{"formula": "SiO2", "sg": "I41/amd, tetragonal", "case": "pressurized to 4 GPa", "observed": "SiO2 (P42/mnm) at ambient pressure: optical gap = 8.75 eV (single crystal, 290 K, optical absorption threshold)", "xc": "HSEsol", "calculated direct band gap [eV]": 9.211}